{"formula": "alpha-molybdenum(III) chloride", "sg": "C2/m, monoclinic", "case": "-3.6% biaxial strain parallel to (001)", "xc": "HSE06@PBE", "total magnetic moment per atom [μ_B/atom]": 0.00}
{"formula": "Cu6PbSb", "sg": "P4/mmm", "xc": "MACE-MPA-0 (machine-learned potential)", "formation energy per atom [eV/atom]": 0.17}
{"formula": "ZnTe", "sg": "F-43m", "xc": "LDA", "calculated Eg (direct) [eV]": 1.293, "observed": "band gap = 2.39 eV (2 K)"}
{"formula": "Ti3SrBa2O9", "sg": "Amm2, orthorhombic", "xc": "MACE-MPA-0+D3(BJ) (machine-learned potential)", "remark": "without LO-TO splitting", "highest phonon wavenumber at q = 0 (without LO–TO splitting) [1/cm]": 787}